Compound & Symmetry & Functional & V/N [A^3/atom] & experimental value \\
\hline
ZnGaO$_5$P & Pnnm & r2SCAN meta-GGA & 12.1 & - \\
TaHoO$_3$ & Ima2 & r2SCAN meta-GGA & 12.4 & - \\
CaB$_2$O$_4$(II) & - & r2SCAN meta-GGA & 10.3 & volume 10.35 Å³/atom (diffraction) \\
OsS$_2$ & Pnnm & r2SCAN meta-GGA & 15.5 & OsS2 (Pa-3): volume 14.79 Å³/atom (diffraction) \\
AlMgB$_6$ & Cmce & r2SCAN meta-GGA & 9.7 & - \\
Bi$_2$Mg$_2$K & I4/mmm & r2SCAN+rVV10 & 31.7 & - \\
Be$_3$LiNOF$_8$ & R3 & HSE06+D3 & 15.6 & - \\
Ga$_{25}$InN$_4$ & R$\bar{3}$m & r2SCAN meta-GGA & 19.4 & - \\
Al$_2$CaSe$_4$ & Cccm & r2SCAN+rVV10 & 24.9 & - \\
Mo$_2$Zr$_2$Hf$_4$ON & I4/mmm & r2SCAN meta-GGA & 16.8 & - \\
LiAsSe2 & Cc & r2SCAN+rVV10 & 21.9 & volume 21.74 Å³/atom (100 K, diffraction) \\
chalcopyrite CdSiAs$_2$ & - & r2SCAN meta-GGA & 23.9 & - \\
NiTiGe & Pnma & r2SCAN meta-GGA & 13.7 & - \\
AuTlS$_2$ & I$\bar{4}$2d & optB86b-vdW & 25.6 & - \\
PbHfS3 & Pnma & r2SCAN+rVV10 & 22.8 & volume 23.40 Å³/atom (diffraction) \\
K2Mg3Te4 & Pm & r2SCAN+rVV10 & 34.2 & - \\
Sn$_3$Ir$_2$Zr$_2$Mg$_2$Li$_2$ & P$\bar{3}$m1 & r2SCANh & 19.3 & - \\
ZnCoTiSc & F$\bar{4}$3m & r2SCAN meta-GGA & 15.8 & - \\
Li2Se2 & P63/mmc & r2SCAN+D4 & 19.2 & - \\
NbMnFeCo & F-43m & r2SCAN meta-GGA & 13.0 & - \\
MoNi$_3$O$_6$ & R3 & r2SCAN+U & 10.3 & - \\
AlCuSr$_2$O$_5$ & Ima2 & r2SCAN meta-GGA & 12.9 & - \\
Zr2MoN2 & I4/mmm & GGA-PBEsol & 12.6 & - \\
wurtzite CoO & P6$_3$mc & r2SCAN meta-GGA & 11.5 & CoO (Fm-3m): volume 9.71 Å³/atom (diffraction) \\
TiNa$_2$TeSe$_2$ & C2/m & r2SCAN+rVV10 & 24.3 & - \\
GaMnCsF$_7$ & C2 & r2SCAN+U & 14.9 & - \\
TiTe3 & P21/m & r2SCAN+rVV10 & 27.4 & - \\
CrO2 & P-31m & r2SCAN+U & 9.3 & CrO2 (P42/mnm): volume 9.50 Å³/atom (diffraction) \\
Bi$_4$SnSr$_4$ & P$\bar{4}$3n & r2SCAN+rVV10 & 38.1 & - \\
CuY$_3$O$_6$ & P$\bar{1}$ & r2SCAN+U & 12.9 & - \\
BeP$_2$ & I4$_1$/a & HSE06 hybrid DFT & 15.7 & - \\
Bi$_3$Pt$_2$Sb & R$\bar{3}$ & r2SCAN meta-GGA & 25.1 & - \\